Simulation summary

LuMn₆Se₈ in Fm3̄m | PET-OMat-S (machine-learned potential) (remark: not the ground state) | volume: 30 Å³ per atom
Hf3Pd in Pm-3n | DFT (PBEsol) (remark: without LO-TO splitting) | highest zone-center phonon frequency: 204 cm⁻¹
Pd₂CoSn₄ in C2/m, +3% biaxial strain in the (001) plane | PET-MAD-S 1.6 (machine-learned potential) | volume: 20 Å³ per atom
Na3MnO4 in I-42m | DFT (PBEsol) | volume: 14 Å³ per atom
Cs₂H₂Te in C2/c | DFT (r2SCAN) | mean electron effective mass: 0.57 electron masses
CrB in Cmcm | DFT (PBEsol) | lattice constant a: 2.892 Å | lattice constant b: 7.774 Å | lattice constant c: 2.894 Å | density: 6.411 g/cm³ | mean distance to the nearest neighbour: 1.953 Å [observed: a = 2.967, b = 7.868, c = 2.931 Å (Guinier-Hägg X-ray diffraction, on the paper's own axes), density 6.2 g/cm³ (single crystal)]
CrTi₅MoN₇ in R3m | hybrid DFT (HSE06) | net magnetic moment: 0.2 μB per atom
Re₃S₃SeTe₂ in Cm | DFT-LDA | calculated band gap: 0.0 eV
KNaSrCaCl₆ in R3 | DFT (r2SCAN) | formation energy: -2.5 eV per atom
CaS₂ in Pna2₁ | mBJ (remark: doubtful) | hole mass (harmonic mean over directions): 0.909 m_e
Al₂Co₅Ni in I4/mmm | hybrid DFT (HSE06) (remark: doubtful) | formation energy: -0.4 eV per atom
CuBC4N4 in P-43m | SCAN (remark: doubtful: it includes the strain energy of another functional's geometry) | formation energy: 0.2 eV per atom
MgScNO in Pbcm | DFT (r2SCAN) (remark: doubtful) | hole mass (harmonic mean over directions): 0.512 m_e
Ti₅Mo₆Cu in Immm | MACE-MPA-0 (machine-learned potential) | shear modulus (Hill average): 14.90 GPa | Young's modulus (Hill average): 43.15 GPa | Poisson's ratio (Hill average): 0.448 | longitudinal speed of sound in a polycrystal: 4.476 km/s | transverse speed of sound in a polycrystal: 1.377 km/s | elastic Debye temperature: 187.4 K
BaSrPt₂Ga₃ in Cm | PET-OMat-S (machine-learned potential) | formation energy: -0.7 eV per atom
CsYHgSe₃ in Cmcm, +1.5% uniaxial strain along [010], other dimensions held | TASK | mean electron effective mass: 0.39 electron masses
TiAlO3 in R3m | LDA+U+SOC (remark: doubtful) | hole mass (harmonic mean over directions): 5.513 m_e
Mg2AgAuS4 in Cmmm | MS1 (remark: doubtful) | hole mass (harmonic mean over directions): 0.609 m_e
Ti2SnS6 in P-3m1 | B3LYP | calculated smallest direct gap: 1.626 eV
Pt₄GeSi in P4/mmm | DFT (r2SCAN) | volume: 16 Å³ per atom
WRu₂Pt in Amm2 | HSE03 | calculated band gap: 0.0 eV
Nb2MnFeIr2Al2 in P-4m2 | DFT (PBEsol) | density: 10.97 g/cm³ | mean distance to the nearest neighbour: 2.622 Å | lattice constant a: 4.281 Å | lattice constant c: 6.072 Å | mean distance from the Nb site to its 8 nearest neighbours: 2.624 Å
Li2TeS4 in I-42m | hybrid DFT (HSE06) | calculated smallest direct gap: 2.832 eV
Ti₂NiF₉ in P3̄m1 | TM | calculated band gap: 0.0 eV